Computed values

With PET-MAD-S 1.6 (machine-learned potential), we obtain for K2MgGeSe4 (I-42m) a volume of 27.2 Å³/atom. With vdW-DF2, we obtain for Lu3RhNi2 (P4/mmm) a volume of 19.6 Å³/atom. With PBEsol, we obtain for KClF2 (R-3m, rhombohedral) a volume of 22.9 Å³/atom. With PET-OMAD-S (machine-learned potential), we obtain for CsNaAg2Se2 (P-3m1) a volume of 25.8 Å³/atom. With r2SCAN, we obtain for Rb4SiCN4 (C2/m, monoclinic) a volume of 22.9 Å³/atom. Calculations on La4IrIn3 (Pmm2, orthorhombic) with MACE-MPA-0 (machine-learned potential) (remark: doubtful: it relaxed to a cell whose proportions differ from the given one's by over 8%) yield a volume of 30.4 Å³/atom. With r2SCAN, we obtain for Y6WO12 (R-3, rhombohedral) a volume of 13.5 Å³/atom. Experiment gives it a volume of 13.48 Å³/atom (diffraction). With SevenNet-0 (machine-learned potential), we obtain for TiNbO4 (I-4m2, tetragonal) (-2% strain applied along the [001] axis) a volume of 12.5 Å³/atom. With r2SCAN, we obtain for CuSnAsTe (R3m, rhombohedral) a volume of 27.2 Å³/atom. Calculations on AsInO3 (Pna2_1, orthorhombic) with r2SCAN yield a volume of 12.9 Å³/atom. Calculations on Be3ZnTe4 (P-43m, cubic) with r2SCAN yield a volume of 24.1 Å³/atom. With LDA, we obtain for MgLa2TiO6 (R-3, rhombohedral) a volume of 11.8 Å³/atom. In experiments on MgLa2TiO6 (P21/c), the volume is 12.10 Å³/atom (diffraction).